Computed values

orthorhombic GeZr2O6 (space group Immm) by DFT-PBE → volume 10.6 Å3/atom
tetragonal GaTi3 (space group I4/mmm) by DFT-PBEsol → volume 15.8 Å3/atom [observed: GaTi3 (P63/mmc): volume 16.54 Å³/atom (diffraction)]
monoclinic PdCoGeSi (space group Pm) by DFT-PBE → volume 14.1 Å3/atom
orthorhombic TiTa3Si8 (space group C222) by LAK → volume 14.6 Å3/atom